W₁₅Co (Pm3̄m) by DFT (PBE) -> net magnetic moment μ 0.11 μB per atom
BaPb₂Zr₃O₉ (Amm2), uniaxial [100] strain of +1% by DFT (PBEsol) -> E(ε) − E(0) 0.934 meV atom⁻¹, uniaxial stress σ (positive in tension) 2.247 GPa
Zr₃S₄ (Cmmm), under biaxial strain of +3% in the (100) plane by PET-OMat-S (machine-learned potential) -> mean atomic volume 20.3 Å³ per atom
MgZnO₂ (R3̄m), under biaxial strain of +1% in the (0001) plane by DFT (PBE) -> cell parameter a 3.072 angstrom, c-axis lattice parameter 14.73 angstrom, density 5.036 g/cm3, avg. NN distance rNN 2.146 angstrom, min. Mg–1NN distance 2.134 angstrom, maximum first-shell Mg–neighbour separation r_max 2.134 angstrom
La₂S₂Te (I4/mmm) by PBE+D3 -> electron band mass 0.39 m0
TaTiN2 (P4/mmm) by DFT-LDA -> enthalpy of formation -1.76 eV atom⁻¹
Ga4PN3 (P-43m) by GFN1-xTB (tight binding) -> mean atomic volume 15.2 Å³ per atom
Sn₂GeSiO₈ (Cmmm), under biaxial strain of -1.5% in the (010) plane by DFT (PBEsol) -> maximum first-shell O–neighbour separation r_max 2.084 angstrom, strain component in the direction normal to (010) 0.383 %
GeHfO₄ (Cmmm), uniaxial [001] strain of -0.8% by DFT (PBE) -> calculated Eg (direct) 1.473 eV
ZrGeSiN₄ (I2₁2₁2₁) by HSE06@PBE -> calculated energy band gap 4.03 eV
thallium lead iodide (Pm3̄m) by DFT (r2SCAN) -> calculated Eg (direct) 1.579 eV [measured: TlPbI3 (Cmcm): band gap 2.23 eV (powder, 295 K, diffuse reflectance)]
AlSb (F-43m), -4.5% biaxial strain in the (001) plane by B3PW91 -> calculated energy band gap 1.70 eV [measured: unstrained AlSb (cubic, F-43m): band gap 1.62 eV (298 K)]
ZrNb₂MoN₄ (P3̄m1), under biaxial strain of -2% in the (112̄0) plane by DFT-LDA -> calculated energy band gap 0.00 eV
Pb₂STe (P4/mmm) by DFT (PBEsol) -> mean atomic volume 29.9 Å³ per atom
Li₂Mn₃TaO₈ (C2/m) by DFT (PBE) -> avg. NN distance at the Ta site (6 neighbors) 2.011 angstrom
Pb2ZrHfO6 (Cm) by DFT (r2SCAN) (remark: doubtful: it includes the strain energy of another functional's geometry) -> enthalpy of formation -2.81 eV atom⁻¹
BaBrI (F-43m), at 4 GPa by PBE+D3(BJ) -> lowest ω_opt(Γ) (< 0 if imaginary) 107.0 cm-1
Zr₂SSe₃ (P3m1) by r2SCAN+rVV10 -> electron band mass 0.47 m0
Zr3CN (R3c), +3.6% biaxial strain in the (0001) plane, other dimensions held by DFT-LDA -> density of states within about 0.2 eV of the Fermi energy 0.797 states/eV per atom, E(ε) − E(0) 53.69 meV atom⁻¹, mean in-plane stress (negative in compression) 15.35 GPa
HgPbO3 (R32), -1% biaxial strain in the (0001) plane by DFT (PBE) -> E(ε) − E(0) 2.063 meV atom⁻¹, mean in-plane stress (negative in compression) -1.998 GPa
Al6SbAs5 (P3m1) by DFT (PBEsol) -> enthalpy of formation -0.36 eV atom⁻¹
CdHgSTe (Pmm2), +1% biaxial strain in the (001) plane by PET-MAD-S 1.6 (machine-learned potential) -> mean atomic volume 30.3 Å³ per atom
Ni₄GeSi₃ (R3), under biaxial strain of -1% in the (0001) plane by DFT (r2SCAN) -> density of states within about 0.2 eV of the Fermi energy 0.337 states/eV per atom
Nb₃VCN₃ (Pmm2) by PET-OMAD-S (machine-learned potential) (remark: without LO-TO splitting) -> highest-frequency Γ mode without LO–TO splitting 637 cm-1
In₃GaTeSe₃ (P3m1), under biaxial strain of +2.4% in the (0001) plane by PBE+D3(BJ) -> E(ε) − E(0) 6.444 meV atom⁻¹, mean in-plane stress (negative in compression) 1.577 GPa
Pb2HfNbO6 (I4mm) by DFT (PBEsol) -> calculated energy band gap 0.00 eV
rock-salt calcium selenide, uniaxial [111] strain of +2.4% by DFT (PBEsol) -> cell parameter a 5.898 angstrom, density 3.856 g/cm3, avg. NN distance rNN 2.949 angstrom, min. Ca–1NN distance 2.949 angstrom, maximum first-shell Ca–neighbour separation r_max 2.949 angstrom, average strain perpendicular to the loading direction -0.637 % [measured: unstrained CaSe (B1, Fm-3m): density 3.77 g/cm³; unstrained CaSe (Fm-3m): a = 5.912 Å]
TiMnB (Fmmm) by DFT (PBE) (remark: doubtful: it includes the strain energy of another functional's geometry) -> enthalpy of formation -0.42 eV atom⁻¹
PbSi₃C₂Ge₂ (P3m1) by rVV10 -> cell parameter a 3.225 angstrom, c-axis lattice parameter 15.24 angstrom, density 5.575 g/cm3, avg. NN distance rNN 2.184 angstrom
C54-titanium disilicide by DFT (r2SCAN) -> density of states within about 0.2 eV of the Fermi energy 0.342 states/eV per atom
perovskite potassium trifluorozincate, uniaxial [001] strain of +1% by DFT (PBEsol) -> density 3.993 g/cm3, avg. NN distance rNN 2.196 angstrom, min. F–1NN distance 2.024 angstrom, maximum first-shell F–neighbour separation r_max 2.049 angstrom, average strain perpendicular to the loading direction -0.266 % [measured: unstrained KZnF3 (perovskite, Pm-3m): density 4.02 g/cm³]
Al₃P₂As (P3m1) by GW (G0W0@PBE) -> calculated Eg (direct) 3.153 eV